DFT results

According to DFT (PBEsol), TiSi2O6 [C222] (at the lattice parameters of SnSi2O6) has an avg. NN distance r_NN of 1.654 Å and an average of the 4 shortest interatomic distances from the Ti site of 1.814 Å. At the DFT (PBEsol) level, Ni3Zn3GaPb [Amm2] shows a volume per atom of 13.9 Å3/atom. At the DFT (PBE) level, cubic K3Bi [Fm-3m] (remark: doubtful: the gap is so narrow that the bands may be crossed or inverted) shows a computed band gap of 0.12 eV. According to DFT (PBEsol), Sr2SbNbO6 [Amm2] has a formation energy per atom of -2.55 eV/atom. According to DFT (PBEsol), ThTi2O6 [C2/c] (uniaxially strained by +1% along [010], zero transverse strain) (remark: without LO-TO splitting) has a highest Γ-point phonon frequency of 715 cm-1. Experimentally, unstrained ThTi2O6 (brannerite (monoclinic), C2/m) has a highest zone-centre phonon of 765 cm⁻¹ (ceramic, Raman spectroscopy). According to DFT (r2SCAN), LiInO2 [R-3m] has a volume per atom of 13.5 Å3/atom. According to PET-OMat-S (machine-learned potential), CoNiC4 [R-3m] has a volume per atom of 7.9 Å3/atom. According to DFT (PBE), InGaAl2P4 [Cm] has an a of 13.18 Å, a b-axis length of 3.968 Å, a unit cell dimension c of 6.878 Å, a crystallographic density D_x of 3.399 g/cm^3, an avg. NN distance r_NN of 2.398 Å and a lattice parameter β (conventional cell) of 100.0 °. At the PBE0@PBE level, MgZn3S2Se2 [P3m1] (+2% uniaxial strain along [1-100]) shows a computed E_g^dir of 3.316 eV. At the DFT (r2SCAN) level, Ga2AlSb3 [C2/m] shows an a of 5.985 Å, a b-axis length of 5.700 Å, a unit cell dimension c of 8.186 Å, a crystallographic density D_x of 6.358 g/cm^3, an avg. NN distance r_NN of 2.850 Å and a lattice parameter β (conventional cell) of 95.94 °. According to rVV10, InSrH3 [Pm-3m] has a near-Fermi-level density of states (DOS, window half-width ≈ 0.2 eV) of 0.330 states/eV per atom. At the PET-OMat-S+D3(BJ) (machine-learned potential) level, Zr3Si3N8 [R3] shows a volume per atom of 11.7 Å3/atom. At the PW91+SOC level, CoAg [P63/mmc] (ferromagnetic) shows a net spin moment of 0.88 μB/atom. At the DFT (r2SCAN) level, MnFePtNi5 [P4/mmm] shows a near-Fermi-level density of states (DOS, window half-width ≈ 0.2 eV) of 0.470 states/eV per atom, a near-E_F spin polarization of -33.32 % and a largest single-site spin moment (m_max) of 3.711 μ_B. According to hybrid DFT (HSE06), Cd8Se3Te5 [Pm] (Pm order with 46% unlike pairs) has a computed E_g^dir of 1.146 eV. According to DFT (r2SCAN), Y4O3S3 [P2/m] (remark: doubtful) has an orientationally averaged effective hole mass (harmonic average) of 0.484 m_0. According to HSE06@PBE, ordered GeS0.5Te0.5 [R3m] (+1% (10-10) biaxial strain) has a computed E_g^dir of 0.571 eV. According to DFT (PBEsol), PbSbS2Br [C2/m] (+1% strain applied along the [100] axis) (remark: without LO-TO splitting) has a highest Γ-point phonon frequency of 287 cm-1. According to DFT (PBE), CsRbFCl [P4mm] (+1% strain applied along the [110] axis) has a volume per atom of 35.8 Å3/atom. According to SevenNet-0 (machine-learned potential), an isolated sheet of GeS (both in-plane lattice constants changed by +1.5%) has an elastic strain energy of 2.175 meV per atom and an average in-plane stress σ_2D (+ tensile, − compressive) of 0.550 N/m. According to DFT (PBEsol), TaAsO [P21/c] has a near-Fermi-level density of states (DOS, window half-width ≈ 0.4 eV) of 0.402 states/eV per atom. According to DFT (PBEsol), Cs2SBr3I3 [R3m] has a formation energy per atom of -0.94 eV/atom. According to PBE0@PBE, CsReN2F2 [C2/c] has a computed E_g^dir of 2.650 eV. At the PET-OMAD-S+D3(BJ) (machine-learned potential) level, CsPbCl2Br [P4/mmm] shows a volume per atom of 35.7 Å3/atom.